Calculated properties

Ti$_{6}$Sb$_{2}$O (C2/m)
functional: PBEsol
formation energy per atom: -0.92 eV per atom

Heusler TiCo$_{2}$Sn, (110) plane strained biaxially by +1.5%
functional: PBEsol
electronic density of states near the Fermi level (within about 0.2 eV): 0.416 states/eV per atom
mean magnitude of the group velocity on the Fermi surface: 2.684 10⁵ m/s
spin polarisation in the vicinity of the Fermi level: 32.41 %
maximum local spin moment: 1.022 μ_B
ΔE vs. the undeformed cell: 5.752 meV atom⁻¹
average of the two in-plane principal stresses (tension taken as positive): 4.641 GPa
experiment: unstrained TiCo2Sn (Fm-3m): ordered moment = 1.03 μB (for Co, Moment per Co)

Hf3TiRh4As4 (Pm)
functional: PET-OMat-S (machine-learned potential)
K$_{0}$: 179 GPa

cadmium zirconate (Pnma)
functional: HSE06
calculated direct band gap: 4.230 eV

CaHgPH (P6$_{3}$mc)
functional: SevenNet-l3i5 (machine-learned potential)
elastic stiffness coefficient c$_{44}$: 28.01 GPa
ν$_{H}$: 0.301
aggregate compressional wave velocity V$_{P}$: 4.062 km s⁻¹
v$_{t}$ (polycrystal): 2.167 km s⁻¹
Θ$_{D}$ (elastic): 270.0 K

MgLi2GeS4 (I-42m)
functional: PBEsol
shear modulus (VRH average): 17.58 GPa
Young's modulus E in the Hill approximation: 46.55 GPa
elastic stiffness coefficient c$_{11}$: 63.73 GPa
elastic stiffness coefficient c$_{12}$: 43.77 GPa
elastic stiffness coefficient c$_{13}$: 34.28 GPa

RbNaZnSe$_{2}$ (C2/c)
functional: MACE-MPA-0 (machine-learned potential)
softest optical mode frequency at q = 0 (negative if unstable): 32.19 1/cm

Mg4AuCu2Ga (R-3m)
functional: r2SCAN
formation energy per atom: -0.22 eV per atom

TaRhAuZn (I$\bar{4}$m2)
functional: PBEsol
electronic density of states near the Fermi level (within about 0.2 eV): 0.893 states/eV per atom
mean magnitude of the group velocity on the Fermi surface: 2.458 10⁵ m/s

Zr5NbC5 (C2/m), +1.5% uniaxial strain along [001]
functional: HSEsol
electronic density of states near the Fermi level (within about 0.4 eV): 0.254 states/eV per atom
ΔE vs. the undeformed cell: 3.540 meV atom⁻¹
tension-positive uniaxial stress: 5.667 GPa

YCd$_{2}$Al$_{2}$ (I4/mmm)
functional: r2SCAN
formation energy per atom: -0.23 eV per atom

V$_{2}$CrFe (Fm$\bar{3}$m)
functional: r2SCAN
volume per atom: 11.8 Å³/atom